Simulation summary

Compound, Symmetry, Case, expt., Functional, Remark, Result
Sc2Ge2O5, P-3m1, -, -, hybrid DFT (HSE06), -, calculated band gap 1.69 eV
Mg2PBr, P3m1, -, -, PET-MAD-S 1.6 (machine-learned potential), -, volume per atom 22.9 Å^3/atom
wurtzite AlP, -, ε_biax = +2% in the (0001) plane, -, revPBE+D3(BJ), without LO-TO splitting, highest optical phonon frequency at Γ 433 cm⁻¹
Fe3Si, Pm-3m, -, Fe3Si (Fm-3m): ordered moment = 1.2 μB (for Fe), DFT (r2SCAN), -, average DOS within approximately ±0.2 eV of the Fermi level 0.486 states/eV per atom; avg. Fermi velocity v_F 4.743 10⁵ m/s; spin polarisation in the vicinity of the Fermi level -1.15 %; maximum site-projected spin moment 2.605 μ_B
PtInTl, F-43m, on the lattice of PtInAl, -, DFT (PBEsol), -, average distance from each atom to its closest neighbor 2.666 Å; average distance from the Tl site to its 4 nearest neighbors 2.666 Å
wurtzite InAs, P63mc, +1.5% biaxial strain in the (0001) plane, "unstrained InAs (cubic, F-43m): density = 5.67 g/cm³ (298 K); unstrained InAs (wurtzite, P63mc): a = 4.274 Å", DFT (PBE), -, a-axis lattice constant 4.422 Å; unit-cell edge length c 7.102 Å; density 5.240 g/cm³; average distance from each atom to its closest neighbor 2.685 Å; shortest In–X distance (X in the first shell) 2.685 Å; maximum distance from In to its first-shell neighbors 2.696 Å
ordered Sc0.5Al0.5N, P4/mmm, ε_biax = -0.8% in the (110) plane, -, DFT (r2SCAN), -, hole conductivity effective mass (directional harmonic mean) 0.324 mₑ; E(ε) − E(0) 2.084 meV/atom; mean biaxial stress (tension positive) -3.955 GPa
Zr10Al3Sn3, P-62m, -, -, SevenNet-0 (machine-learned potential), -, lowest zone-center optical phonon frequency (negative if imaginary) 50.63 cm⁻¹